Simulation summary

We ran MACE-MPA-0 (machine-learned potential) on Cd2Mg3O6Zn [C2/m, #12] and found that its Hill shear modulus is 64.16 GPa, its Young's modulus E in the Hill approximation is 166.7 GPa, its maximum phonon frequency at Γ (simulation cell) is 513.4 cm^-1 and its formation energy referenced to the C2/m phases of Mg5ZnO6 and Cd5ZnO6 is 45.13 meV atom⁻¹.

We ran PET-OMAD-S (machine-learned potential) on Ga2NP [P3m1] and found that its Hill shear modulus is 56.47 GPa, its Young's modulus E in the Hill approximation is 144.4 GPa, its elastic modulus C11 is 176.8 GPa, its elastic modulus C12 is 68.03 GPa, its elastic modulus C13 is 62.07 GPa and its elastic modulus C33 is 246.4 GPa.

When Si-I is calculated with PET-OMat-S (machine-learned potential), the Hill shear modulus is 59.77 GPa, the Young's modulus E in the Hill approximation is 145.8 GPa, the elastic modulus C11 is 147.2 GPa, the elastic modulus C12 is 56.18 GPa, the elastic modulus C44 is 71.71 GPa and the Poisson's ratio (Voigt–Reuss–Hill average) is 0.219. In the lab, it shows a shear modulus of 68.1 GPa (Voigt average of single-crystal constants), a Young's modulus of 160 GPa (roughly), a C11 of 166 GPa (diamond, single crystal, pure), a C12 of 64 GPa (cubic, single crystal, 298 K), a C44 of 79.2 GPa (diamond, single crystal) and a Poisson's ratio of 0.28 (cubic).

We ran SevenNet-l3i5 (machine-learned potential) on Cd4MgO8Zn3 [Pm, #6] and found that its Hill shear modulus is 27.93 GPa, its Young's modulus E in the Hill approximation is 77.21 GPa and its Poisson's ratio (Voigt–Reuss–Hill average) is 0.382.

When AgPb [Pm-3m, #221] is calculated with EAM (force field), the Hill shear modulus is 10.60 GPa, the Young's modulus E in the Hill approximation is 30.20 GPa, the elastic modulus C11 is 69.56 GPa, the elastic modulus C12 is 66.03 GPa, the elastic modulus C44 is 27.45 GPa and the Poisson's ratio (Voigt–Reuss–Hill average) is 0.425.

We ran PET-OMat-S (machine-learned potential) on Al2GaInS6 [R3, #146] and found that its Hill shear modulus is 36.46 GPa, its Young's modulus E in the Hill approximation is 95.59 GPa, its maximum phonon frequency at Γ (simulation cell) is 359.5 cm^-1, its formation energy referenced to the R3c phases of GaAlS3 and InAlS3 is 4.213 meV atom⁻¹, its Poisson's ratio (Voigt–Reuss–Hill average) is 0.311 and its longitudinal wave speed c_L in a polycrystal is 5.944 km s⁻¹.

We ran MACE-MPA-0 (machine-learned potential) on As2HfZr [P-6m2, #187] and found that its Hill shear modulus is 72.36 GPa, its Young's modulus E in the Hill approximation is 179.1 GPa, its elastic modulus C11 is 177.7 GPa, its elastic modulus C12 is 52.83 GPa, its elastic modulus C13 is 95.02 GPa and its elastic modulus C33 is 200.8 GPa.

When Si3C2Ge [C2] is calculated with SevenNet-0 (machine-learned potential), the Hill shear modulus is 50.10 GPa and the Young's modulus E in the Hill approximation is 134.7 GPa.

When As2HfMg [I-42d, #122] is calculated with SevenNet-l3i5 (machine-learned potential), the Hill shear modulus is 10.33 GPa, the Young's modulus E in the Hill approximation is 29.16 GPa, the elastic modulus C11 is 62.67 GPa, the elastic modulus C12 is 51.17 GPa, the elastic modulus C13 is 50.97 GPa and the elastic modulus C33 is 67.67 GPa.

We ran rev-vdW-DF2 on Ge6SiSn5 [P3m1, #156] and found that its Hill shear modulus is 26.60 GPa, its Young's modulus E in the Hill approximation is 66.58 GPa, its elastic modulus C11 is 82.92 GPa, its elastic modulus C12 is 30.12 GPa and its elastic modulus C13 is 21.59 GPa.

When Sn3Ge3P5N3 [P-6] is calculated with MACE-MPA-0 (machine-learned potential) (remark: doubtful: it relaxed to a cell whose proportions differ from the given one's by over 8%), the Hill shear modulus is 12.33 GPa, the Young's modulus E in the Hill approximation is 33.39 GPa, the elastic modulus C11 is 55.85 GPa, the elastic modulus C12 is 38.20 GPa, the elastic modulus C13 is 24.48 GPa and the elastic modulus C33 is 58.02 GPa.

We ran Stillinger-Weber (force field) on Cd4Zn2TeS5 [C2] and found that its Hill shear modulus is 36.90 GPa, its Young's modulus E in the Hill approximation is 93.32 GPa, its maximum phonon frequency at Γ (simulation cell) is 430.4 cm^-1, its formation energy referenced to the C2 phases of Cd2ZnTe3 and Cd2ZnS3 is 18.57 meV atom⁻¹, its Poisson's ratio (Voigt–Reuss–Hill average) is 0.264 and its longitudinal wave speed c_L in a polycrystal is 4.848 km s⁻¹.